PBEsol on HSE06 bands with spin–orbit coupling run on cubic trisodium antimonide in #225 finished: isotropic average of the electron mobility at room temperature = 749.0 cm² V⁻¹ s⁻¹, average in-plane electron mobility at room temperature (strain plane) = 749.0 cm² V⁻¹ s⁻¹, electron mobility perpendicular to the strained plane at room temperature = 749.0 cm² V⁻¹ s⁻¹, μ_h (300 K, directional average) = 22.69 cm² V⁻¹ s⁻¹, 300 K average hole mobility in the plane of the applied strain = 22.69 cm² V⁻¹ s⁻¹, hole mobility perpendicular to the strained plane at room temperature = 22.69 cm² V⁻¹ s⁻¹
PBEsol on HSE06 bands with spin–orbit coupling run on SnC in P63mc finished: isotropic average of the electron mobility at room temperature = 7069 cm² V⁻¹ s⁻¹, mobility of electrons within the basal plane at room temperature = 6991 cm² V⁻¹ s⁻¹, μ_n (∥ c, T = 300 K) = 7224 cm² V⁻¹ s⁻¹, μ_h (300 K, directional average) = 216.9 cm² V⁻¹ s⁻¹, in-plane (ab) hole mobility at room temperature = 228.4 cm² V⁻¹ s⁻¹, hole mobility along the c axis at room temperature = 193.9 cm² V⁻¹ s⁻¹
PBEsol on HSE06 bands with spin–orbit coupling run on InS (indium(II) sulfide) in #160 finished: isotropic average of the electron mobility at room temperature = 593.5 cm² V⁻¹ s⁻¹, mobility of electrons within the basal plane at room temperature = 533.9 cm² V⁻¹ s⁻¹, μ_n (∥ c, T = 300 K) = 712.8 cm² V⁻¹ s⁻¹, μ_h (300 K, directional average) = 76.52 cm² V⁻¹ s⁻¹, in-plane (ab) hole mobility at room temperature = 24.25 cm² V⁻¹ s⁻¹, hole mobility along the c axis at room temperature = 181.1 cm² V⁻¹ s⁻¹ [measured: InS (Pnnm): electron mobility = 50 cm²/(V s) (single crystal, 295 K, Hall mobility, Hall effect); InS (orthorhombic, Pnnm): electron mobility = 50 cm²/(V s)]
PBEsol on HSE06 bands with spin–orbit coupling run on CaS (calcium monosulfide) in #194, -0.5% uniaxial strain along [11-20] finished: isotropic average of the electron mobility at room temperature = 52.17 cm² V⁻¹ s⁻¹, μ_e along the stress axis at room temperature = 53.30 cm² V⁻¹ s⁻¹, average μ_e perpendicular to the stress direction at room temperature = 51.60 cm² V⁻¹ s⁻¹
PBEsol on HSE06 bands with spin–orbit coupling run on chalcopyrite BeGeAs2 finished: isotropic average of the electron mobility at room temperature = 449.0 cm² V⁻¹ s⁻¹, mobility of electrons within the basal plane at room temperature = 541.2 cm² V⁻¹ s⁻¹, μ_n (∥ c, T = 300 K) = 264.5 cm² V⁻¹ s⁻¹, μ_h (300 K, directional average) = 713.4 cm² V⁻¹ s⁻¹, in-plane (ab) hole mobility at room temperature = 753.7 cm² V⁻¹ s⁻¹, hole mobility along the c axis at room temperature = 632.7 cm² V⁻¹ s⁻¹
PBEsol on HSE06 bands with spin–orbit coupling run on AlBN2 in #8, +0.5% biaxial strain in the (100) plane finished: isotropic average of the electron mobility at room temperature = 165.7 cm² V⁻¹ s⁻¹, average in-plane electron mobility at room temperature (strain plane) = 176.1 cm² V⁻¹ s⁻¹, electron mobility perpendicular to the strained plane at room temperature = 144.8 cm² V⁻¹ s⁻¹
PBEsol on HSE06 bands with spin–orbit coupling run on wurtzite CdS in P63mc, +4.5% biaxial strain in the (0001) plane finished: isotropic average of the electron mobility at room temperature = 323.6 cm² V⁻¹ s⁻¹, average in-plane electron mobility at room temperature (strain plane) = 340.8 cm² V⁻¹ s⁻¹, electron mobility perpendicular to the strained plane at room temperature = 289.3 cm² V⁻¹ s⁻¹, μ_h (300 K, directional average) = 25.32 cm² V⁻¹ s⁻¹, 300 K average hole mobility in the plane of the applied strain = 16.60 cm² V⁻¹ s⁻¹, hole mobility perpendicular to the strained plane at room temperature = 42.77 cm² V⁻¹ s⁻¹ [measured: unstrained CdS (P63mc): electron mobility = 0.034 m²/(V s) (300 K, intrinsic); unstrained CdS (wurtzite, P63mc): hole mobility = 48 cm²/(V s)]
PBEsol on HSE06 bands with spin–orbit coupling run on MgZnSeTe in #160 (remark: doubtful) finished: isotropic average of the electron mobility at room temperature = 570.8 cm² V⁻¹ s⁻¹, mobility of electrons within the basal plane at room temperature = 575.0 cm² V⁻¹ s⁻¹, μ_n (∥ c, T = 300 K) = 562.5 cm² V⁻¹ s⁻¹, average in-plane electron mobility at room temperature (strain plane) = 575.0 cm² V⁻¹ s⁻¹, electron mobility perpendicular to the strained plane at room temperature = 562.5 cm² V⁻¹ s⁻¹, μ_h (300 K, directional average) = 108.3 cm² V⁻¹ s⁻¹
PBEsol on HSE06 bands with spin–orbit coupling run on LiInS2 in R-3m (remark: doubtful) finished: isotropic average of the electron mobility at room temperature = 60.80 cm² V⁻¹ s⁻¹, mobility of electrons within the basal plane at room temperature = 66.19 cm² V⁻¹ s⁻¹, μ_n (∥ c, T = 300 K) = 50.02 cm² V⁻¹ s⁻¹, μ_h (300 K, directional average) = 14.17 cm² V⁻¹ s⁻¹, in-plane (ab) hole mobility at room temperature = 16.81 cm² V⁻¹ s⁻¹, hole mobility along the c axis at room temperature = 8.884 cm² V⁻¹ s⁻¹
PBEsol on HSE06 bands with spin–orbit coupling run on BeHgS2 in #31 finished: isotropic average of the electron mobility at room temperature = 183.5 cm² V⁻¹ s⁻¹
PBEsol on HSE06 bands with spin–orbit coupling run on CsSnP in #160 finished: isotropic average of the electron mobility at room temperature = 308.8 cm² V⁻¹ s⁻¹, mobility of electrons within the basal plane at room temperature = 351.9 cm² V⁻¹ s⁻¹, μ_n (∥ c, T = 300 K) = 222.5 cm² V⁻¹ s⁻¹, μ_h (300 K, directional average) = 115.9 cm² V⁻¹ s⁻¹, in-plane (ab) hole mobility at room temperature = 63.75 cm² V⁻¹ s⁻¹, hole mobility along the c axis at room temperature = 220.3 cm² V⁻¹ s⁻¹
PBEsol on HSE06 bands with spin–orbit coupling run on YAgS2 in #5 finished: isotropic average of the electron mobility at room temperature = 54.17 cm² V⁻¹ s⁻¹, μ_h (300 K, directional average) = 47.62 cm² V⁻¹ s⁻¹
PBEsol on HSE06 bands with spin–orbit coupling run on YScInN3 in #156 finished: isotropic average of the electron mobility at room temperature = 179.2 cm² V⁻¹ s⁻¹, mobility of electrons within the basal plane at room temperature = 187.5 cm² V⁻¹ s⁻¹, μ_n (∥ c, T = 300 K) = 162.6 cm² V⁻¹ s⁻¹, average in-plane electron mobility at room temperature (strain plane) = 187.5 cm² V⁻¹ s⁻¹, electron mobility perpendicular to the strained plane at room temperature = 162.6 cm² V⁻¹ s⁻¹, μ_h (300 K, directional average) = 120.3 cm² V⁻¹ s⁻¹
PBEsol on HSE06 bands with spin–orbit coupling run on Mg2OS in #59, +0.8% biaxial strain in the (001) plane finished: isotropic average of the electron mobility at room temperature = 79.33 cm² V⁻¹ s⁻¹, average in-plane electron mobility at room temperature (strain plane) = 85.92 cm² V⁻¹ s⁻¹, electron mobility perpendicular to the strained plane at room temperature = 66.15 cm² V⁻¹ s⁻¹
PBEsol on HSE06 bands with spin–orbit coupling run on AlBP2 in #156, -1% uniaxial strain along [11-20] finished: isotropic average of the electron mobility at room temperature = 774.1 cm² V⁻¹ s⁻¹, μ_e along the stress axis at room temperature = 561.6 cm² V⁻¹ s⁻¹, μ_h (300 K, directional average) = 425.7 cm² V⁻¹ s⁻¹, hole mobility parallel to the applied stress at room temperature = 822.0 cm² V⁻¹ s⁻¹, mean transverse hole mobility μ_h (⊥ loading axis, T = 300 K) = 227.6 cm² V⁻¹ s⁻¹
PBEsol on HSE06 bands with spin–orbit coupling run on ZnSiN2 (zinc silicon nitride) in #160 finished: isotropic average of the electron mobility at room temperature = 801.4 cm² V⁻¹ s⁻¹, mobility of electrons within the basal plane at room temperature = 938.3 cm² V⁻¹ s⁻¹, μ_n (∥ c, T = 300 K) = 527.6 cm² V⁻¹ s⁻¹, μ_h (300 K, directional average) = 52.21 cm² V⁻¹ s⁻¹, in-plane (ab) hole mobility at room temperature = 72.35 cm² V⁻¹ s⁻¹, hole mobility along the c axis at room temperature = 11.93 cm² V⁻¹ s⁻¹
PBEsol on HSE06 bands with spin–orbit coupling run on Y2O2Se (yttrium oxyselenide) in #164, +3.6% biaxial strain in the (0001) plane finished: isotropic average of the electron mobility at room temperature = 38.36 cm² V⁻¹ s⁻¹, average in-plane electron mobility at room temperature (strain plane) = 39.62 cm² V⁻¹ s⁻¹, electron mobility perpendicular to the strained plane at room temperature = 35.83 cm² V⁻¹ s⁻¹
PBEsol on HSE06 bands with spin–orbit coupling run on Zn2STe in P-4m2, -1.6% uniaxial strain along [001] finished: isotropic average of the electron mobility at room temperature = 493.3 cm² V⁻¹ s⁻¹, μ_e along the stress axis at room temperature = 536.6 cm² V⁻¹ s⁻¹, average μ_e perpendicular to the stress direction at room temperature = 471.6 cm² V⁻¹ s⁻¹, μ_h (300 K, directional average) = 152.8 cm² V⁻¹ s⁻¹, hole mobility parallel to the applied stress at room temperature = 89.20 cm² V⁻¹ s⁻¹, mean transverse hole mobility μ_h (⊥ loading axis, T = 300 K) = 184.6 cm² V⁻¹ s⁻¹
PBEsol on HSE06 bands with spin–orbit coupling run on SrCaS2 in #123 finished: isotropic average of the electron mobility at room temperature = 52.81 cm² V⁻¹ s⁻¹, mobility of electrons within the basal plane at room temperature = 52.85 cm² V⁻¹ s⁻¹, μ_n (∥ c, T = 300 K) = 52.72 cm² V⁻¹ s⁻¹, average in-plane electron mobility at room temperature (strain plane) = 52.85 cm² V⁻¹ s⁻¹, electron mobility perpendicular to the strained plane at room temperature = 52.72 cm² V⁻¹ s⁻¹
PBEsol on HSE06 bands with spin–orbit coupling run on Hf2N2S in #164, at 2 GPa finished: isotropic average of the electron mobility at room temperature = 160.3 cm² V⁻¹ s⁻¹, mobility of electrons within the basal plane at room temperature = 187.6 cm² V⁻¹ s⁻¹, μ_n (∥ c, T = 300 K) = 105.8 cm² V⁻¹ s⁻¹, μ_h (300 K, directional average) = 174.0 cm² V⁻¹ s⁻¹, in-plane (ab) hole mobility at room temperature = 151.7 cm² V⁻¹ s⁻¹, hole mobility along the c axis at room temperature = 218.5 cm² V⁻¹ s⁻¹
PBEsol on HSE06 bands with spin–orbit coupling run on HfZrS4 in #12 (remark: doubtful) finished: isotropic average of the electron mobility at room temperature = 50.18 cm² V⁻¹ s⁻¹, μ_e along the stress axis at room temperature = 60.11 cm² V⁻¹ s⁻¹, average μ_e perpendicular to the stress direction at room temperature = 45.22 cm² V⁻¹ s⁻¹, μ_h (300 K, directional average) = 19.24 cm² V⁻¹ s⁻¹, hole mobility parallel to the applied stress at room temperature = 10.97 cm² V⁻¹ s⁻¹, mean transverse hole mobility μ_h (⊥ loading axis, T = 300 K) = 23.38 cm² V⁻¹ s⁻¹
PBEsol on HSE06 bands with spin–orbit coupling run on chalcopyrite zinc silicon diphosphide, +1% biaxial strain in the (100) plane finished: isotropic average of the electron mobility at room temperature = 537.2 cm² V⁻¹ s⁻¹, average in-plane electron mobility at room temperature (strain plane) = 647.3 cm² V⁻¹ s⁻¹, electron mobility perpendicular to the strained plane at room temperature = 317.0 cm² V⁻¹ s⁻¹ [measured: unstrained ZnSiP2 (chalcopyrite, I-42d): electron mobility = 100 cm²/(V s)]
PBEsol on HSE06 bands with spin–orbit coupling run on wurtzite aluminium antimonide, +1.5% biaxial strain in the (0001) plane finished: isotropic average of the electron mobility at room temperature = 1505 cm² V⁻¹ s⁻¹, average in-plane electron mobility at room temperature (strain plane) = 2088 cm² V⁻¹ s⁻¹, electron mobility perpendicular to the strained plane at room temperature = 338.4 cm² V⁻¹ s⁻¹, μ_h (300 K, directional average) = 368.0 cm² V⁻¹ s⁻¹, 300 K average hole mobility in the plane of the applied strain = 374.6 cm² V⁻¹ s⁻¹, hole mobility perpendicular to the strained plane at room temperature = 355.0 cm² V⁻¹ s⁻¹ [measured: unstrained AlSb (cubic, F-43m): electron mobility = 200 cm²/(V s) (300 K); unstrained AlSb (zincblende, F-43m): hole mobility = 400 cm²/(V s) (300 K)]
PBEsol on HSE06 bands with spin–orbit coupling run on Be2SSe in #115, at 1.5 GPa finished: isotropic average of the electron mobility at room temperature = 698.9 cm² V⁻¹ s⁻¹, mobility of electrons within the basal plane at room temperature = 600.5 cm² V⁻¹ s⁻¹, μ_n (∥ c, T = 300 K) = 895.5 cm² V⁻¹ s⁻¹, μ_h (300 K, directional average) = 259.1 cm² V⁻¹ s⁻¹, in-plane (ab) hole mobility at room temperature = 275.1 cm² V⁻¹ s⁻¹, hole mobility along the c axis at room temperature = 227.2 cm² V⁻¹ s⁻¹
PBEsol on HSE06 bands with spin–orbit coupling run on ZnGaAsS in R3m finished: isotropic average of the electron mobility at room temperature = 1125 cm² V⁻¹ s⁻¹, mobility of electrons within the basal plane at room temperature = 1109 cm² V⁻¹ s⁻¹, μ_n (∥ c, T = 300 K) = 1157 cm² V⁻¹ s⁻¹, average in-plane electron mobility at room temperature (strain plane) = 1109 cm² V⁻¹ s⁻¹, electron mobility perpendicular to the strained plane at room temperature = 1157 cm² V⁻¹ s⁻¹, μ_h (300 K, directional average) = 278.3 cm² V⁻¹ s⁻¹
PBEsol on HSE06 bands with spin–orbit coupling run on ZnMoN2 in #194 finished: isotropic average of the electron mobility at room temperature = 92.89 cm² V⁻¹ s⁻¹, mobility of electrons within the basal plane at room temperature = 83.51 cm² V⁻¹ s⁻¹, μ_n (∥ c, T = 300 K) = 111.6 cm² V⁻¹ s⁻¹, average in-plane electron mobility at room temperature (strain plane) = 83.51 cm² V⁻¹ s⁻¹, electron mobility perpendicular to the strained plane at room temperature = 111.6 cm² V⁻¹ s⁻¹, μ_h (300 K, directional average) = 68.52 cm² V⁻¹ s⁻¹
PBEsol on HSE06 bands with spin–orbit coupling run on ZrPtGe in #216, at 4.5 GPa finished: isotropic average of the electron mobility at room temperature = 68.25 cm² V⁻¹ s⁻¹, μ_h (300 K, directional average) = 187.1 cm² V⁻¹ s⁻¹
PBEsol on HSE06 bands with spin–orbit coupling run on Mg2SeTe in #156, -1% biaxial strain in the (0001) plane finished: isotropic average of the electron mobility at room temperature = 305.0 cm² V⁻¹ s⁻¹, average in-plane electron mobility at room temperature (strain plane) = 301.1 cm² V⁻¹ s⁻¹, electron mobility perpendicular to the strained plane at room temperature = 312.7 cm² V⁻¹ s⁻¹, μ_h (300 K, directional average) = 37.20 cm² V⁻¹ s⁻¹, 300 K average hole mobility in the plane of the applied strain = 54.46 cm² V⁻¹ s⁻¹, hole mobility perpendicular to the strained plane at room temperature = 2.691 cm² V⁻¹ s⁻¹
PBEsol on HSE06 bands with spin–orbit coupling run on Si2GeSn in #42, at 1 GPa (remark: doubtful) finished: isotropic average of the electron mobility at room temperature = 4012 cm² V⁻¹ s⁻¹
PBEsol on HSE06 bands with spin–orbit coupling run on InAlN2 in R3m finished: isotropic average of the electron mobility at room temperature = 1303 cm² V⁻¹ s⁻¹, mobility of electrons within the basal plane at room temperature = 1233 cm² V⁻¹ s⁻¹, μ_n (∥ c, T = 300 K) = 1441 cm² V⁻¹ s⁻¹, average in-plane electron mobility at room temperature (strain plane) = 1337 cm² V⁻¹ s⁻¹, electron mobility perpendicular to the strained plane at room temperature = 1233 cm² V⁻¹ s⁻¹, μ_h (300 K, directional average) = 52.18 cm² V⁻¹ s⁻¹
PBEsol on HSE06 bands with spin–orbit coupling run on Ba2CaS3 in #164 finished: isotropic average of the electron mobility at room temperature = 44.54 cm² V⁻¹ s⁻¹, mobility of electrons within the basal plane at room temperature = 45.06 cm² V⁻¹ s⁻¹, μ_n (∥ c, T = 300 K) = 43.49 cm² V⁻¹ s⁻¹
PBEsol on HSE06 bands with spin–orbit coupling run on HfGeO4 in I-4m2 finished: isotropic average of the electron mobility at room temperature = 117.5 cm² V⁻¹ s⁻¹, mobility of electrons within the basal plane at room temperature = 133.3 cm² V⁻¹ s⁻¹, μ_n (∥ c, T = 300 K) = 86.01 cm² V⁻¹ s⁻¹